{"formula": "Ti2AlRh", "sg": "P4/mmm", "xc": "DFT (PBEsol)", "volume [Å³ per atom]": 14.8}
{"formula": "omega-phase titanium", "xc": "DFT (LDA)", "volume [Å³ per atom]": 15.9, "experimental value": "Ti (P63/mmc): volume = 17.66 Å³/atom (diffraction)"}
{"formula": "Cs2KLuCl6", "sg": "Fm-3m", "xc": "DFT (r2SCAN)", "energy of formation [eV per atom]": -2.47}
{"formula": "MnRhCoSi", "sg": "F-43m", "xc": "DFT (LDA)", "density of states within about 0.2 eV of the Fermi level [states/eV per atom]": 0.385, "mean Fermi velocity [10⁵ m/s]": 4.545, "spin polarisation near the Fermi level [%]": 36.92, "largest spin moment on one atom [μB]": 3.156}
{"formula": "GaAl3As3Sb", "sg": "Amm2", "xc": "LAK", "hole mass (harmonic mean over directions) [m_e]": 0.234}
{"formula": "Au2HgGeS2Te2", "sg": "C2", "xc": "DFT (PBEsol)", "theoretical smallest direct gap [eV]": 1.088}
{"formula": "InTaF6", "sg": "Fm-3m", "xc": "DFT (PBEsol)", "elastic constant C44 [GPa]": 0.59, "Poisson's ratio (Hill average)": 0.400}
{"formula": "BaSr2SiO5", "sg": "Fmmm", "xc": "rigid-ion Morse (force field)", "bulk modulus [GPa]": 65}
{"formula": "ordered Ga0.2In0.8N", "sg": "I-4m2", "case": "using the ScIn4N5 cell parameters", "xc": "hybrid DFT (HSE06)", "lowest optical phonon at the zone centre (negative if imaginary) [cm⁻¹]": 85.52}
{"formula": "NbCd3", "sg": "Pm-3m", "xc": "DFT (r2SCAN)", "resistivity at 300 K [μΩ cm]": 13.9}
{"formula": "LuSc2F9", "sg": "R-3", "xc": "PET-MAD-S 1.6 (machine-learned potential)", "volume [Å³ per atom]": 12.6}
{"formula": "In3GaAs3Sb", "sg": "Pm", "case": "uniaxial [001] strain of -0.75%", "xc": "DFT (r2SCAN)", "lowest optical phonon at the zone centre (negative if imaginary) [cm⁻¹]": 36.06}
{"formula": "Hf2ZrVN4", "sg": "P4mm", "xc": "PET-OMat-S (machine-learned potential)", "remark": "not the ground state", "shear modulus (Hill average) [GPa]": 129.3, "Young's modulus (Hill average) [GPa]": 329.2, "elastic constant C11 [GPa]": 417.2, "elastic constant C12 [GPa]": 210.5, "elastic constant C13 [GPa]": 104.2, "elastic constant C33 [GPa]": 500.1}
{"formula": "Y2AgGa", "sg": "P4/mmm", "xc": "PBEsol+SOC", "density of states within about 0.2 eV of the Fermi level [states/eV per atom]": 0.708, "mean Fermi velocity [10⁵ m/s]": 3.498}
{"formula": "LaPtAsO6", "sg": "P312", "case": "using the LaPtSbO6 cell parameters", "xc": "DFT (PBEsol)", "lowest optical phonon at the zone centre (negative if imaginary) [cm⁻¹]": 100.2, "mean electronic relative permittivity": 5.332, "long-wavelength refractive index (mean over directions)": 2.309, "birefringence (extraordinary less ordinary index)": -0.341}
{"formula": "barium cuprate (BaCuO2)", "sg": "Cmmm", "xc": "DFT (r2SCAN)", "theoretical band gap [eV]": 0.00}